First-principles data

AlBi2Ga (R3m), (11-20) surface, t_film = 6.7 Å; HISS; ionisation energy: 4.69 eV
AlBaGaTe4 (P4/nbm), (100) surface, t_film = 16.8 Å; GGA-PBEsol; ionisation energy: 5.30 eV
Br4I2Rb2Ti (C2/m), (010) surface, t_film = 7.5 Å; r²SCAN; ionisation energy: 6.43 eV
CScSeY (P6_3mc), (11-20) surface, t_film = 3.6 Å; GGA-PBEsol; ionisation energy: 3.85 eV
Cd4Se3Te (R3m), (11-20) surface, 4.4 Å film; HSE; ionisation energy: 6.17 eV
Ca2I6Mn, two-dimensional (2D) nanosheet; vdW-DF-C09; ionisation energy: 6.11 eV
Cd2Pb4S3Se3 (C2/m), (010) surface, t_film = 18.5 Å; HISS+SOC; ionisation energy: 4.97 eV
SeZn (R3m), (11-20) surface, t_film = 6.0 Å; GGA-PBEsol; ionisation energy: 5.84 eV [experimental value: SeZn (F-43m): ionisation energy = 6.76 eV]
BRbS2, (11-20) surface slab, about 8 Å thick, with potassium in place of the outermost rubidium; r²SCAN; ionisation energy: 4.37 eV
Pb2Sn2S3Se (R-3m), (10-10) surface, 3.6 Å film; SOGGA; ionisation energy: 4.31 eV
BaAg2GeS4 (I222), (100) surface, 10.0 Å film; optB86b-vdW (remark: doubtful: a label or description may not fit the structure that was computed); ionisation energy: 5.36 eV
Hf2Se6Sn, two-dimensional (2D) nanosheet; DFT-LDA; ionisation energy: 6.17 eV
AuBaBiSe3 (P2_1/m), (001) surface, t_film = 9.1 Å; r²SCAN; ionisation energy: 5.25 eV
Cl6LiRb2Ti (P-3m1), (10-10) surface, t_film = 18.1 Å; HSE12s; ionisation energy: 5.89 eV
Ba2SrS3 (P-3m1), (10-10) surface, 11.4 Å film; HSEsol; ionisation energy: 4.24 eV
AgP3O8 (C2/m), (110) surface, 4.1 Å film; DFT-LDA; ionisation energy: 7.15 eV
CdMgTe5Zn3 (R3m), (11-20) surface, t_film = 6.6 Å; HSE; ionisation energy: 5.83 eV
Br2Cl4PtTl2 (I4/mmm), (101) surface, t_film = 5.7 Å; r²SCAN; ionisation energy: 6.87 eV
CdTe (Pbca), (110) surface, t_film = 9.0 Å; r²SCAN+rVV10; ionisation energy: 5.80 eV [experimental value: CdTe (F-43m): ionisation energy = 5.8 eV ((110) face)]
clinopyroxene CaZnGe2O6 (C2/c), (001) surface, 10.5 Å film; r²SCAN+SOC; ionisation energy: 6.51 eV
Br2Cl4Fr2Po (I4/mmm), (101) surface, t_film = 12.4 Å; MS1; ionisation energy: 6.45 eV
Li2WO4-IV (C2/c), (100) surface, 9.8 Å film; r²SCAN; ionisation energy: 5.98 eV
BiCdClS2 (C2/m), (100) surface, t_film = 12.7 Å; r²SCAN; ionisation energy: 5.25 eV
CdSTe2Zn2 (P3m1), (11-20) surface, t_film = 4.2 Å; HSE; ionisation energy: 6.13 eV